Al₂Cu (space group P4/mmm) was studied in DFT-LDA, where its theoretical band gap equals 0.00 eV. In experiments on Al2Cu (Al2Cu type, I4/mcm), the band gap is 0 eV (a metal, no gap).
SiC (space group P6̄m2) (uniaxial strain ∥ [11̄00]: +2%, transverse dimensions constant) was studied in rev-vdW-DF2 (remark: doubtful), where its hole mass (harmonic mean over directions) equals 0.726 m_e. When unstrained SiC (6H, P63mc) is measured, the hole mass is 1 m_e.
Within DFT-LDA, Zn2ZrTiO6 (space group R-3) (R-3 order with 0% unlike pairs) is found to have a theoretical band gap of 2.98 eV.
Within DFT (PBEsol), Ge3Si3N8 (space group P-6) (+1% biaxial strain in the (0001) plane) is found to have a theoretical band gap of 2.76 eV.
Within DFT (PBE), high-temperature hexagonal CsCuCl₃ (P = 2 GPa) is found to have a net magnetic moment of 0.20 μB per atom.
Within HSE06@PBE, ordered Mg₀.₅Zn₀.₅O (space group C2/m) (uniaxial strain ∥ [100]: -3.6%, transverse dimensions constant) is found to have a theoretical smallest direct gap of 4.622 eV. Measurements on Mg0.5Zn0.5O (alloy, P63mc) find a band gap of 4.5 eV (film).
In2NAs (space group P-4m2) was studied in DFT (PBE), where its bulk modulus equals 73 GPa.
Sc₂YAlO₆ (space group P6̄m2) was studied in TPSS, where its theoretical smallest direct gap equals 3.782 eV.
Within DFT (PBEsol), CsLaTi2Se6 (space group P-6m2) is found to have a density of states within about 0.2 eV of the Fermi level of 0.366 states/eV per atom.
Within DFT (PBEsol), ordered Ba₀.₅Sr₀.₅Au₅ (space group P6/mmm) (uniaxial [0001] strain of +1.6%) is found to have a volume of 21.1 Å³ per atom.
TiSi (space group Cmmm) (biaxial ε∥ = -1.5%, (001) plane) was studied in LAK, where its volume equals 14.5 Å³ per atom.
Within RPBE, CdIn2Se4 (space group I-42m) (at 4.5 GPa) is found to have a theoretical smallest direct gap of 0.873 eV. Experiment gives CdIn2Se4 (β) at ambient pressure a smallest direct gap of 1.49 eV (300 K, absorption).
W₂CrAlN₂ (space group P4mm) (biaxial ε∥ = -1%, (001) plane) was studied in DFT (PBEsol), where its strain normal to the (001) plane equals 1.960 %.
Within r2SCAN0, ScTaO4 (space group Cmmm) is found to have a theoretical smallest direct gap of 5.233 eV.
Within DFT (PBE), YTiFe₂Co₂ (space group Imm2) (lattice fixed to that of YHfFe₂Co₂) (remark: doubtful) is found to have a density of states within about 0.2 eV of the Fermi level of 1.024 states/eV per atom, a spin polarisation near the Fermi level of -50.64 % and a largest spin moment on one atom of 2.197 μB.
Within HSE03, PbTiO2S (space group Amm2) (at 4 GPa) is found to have a theoretical smallest direct gap of 1.677 eV.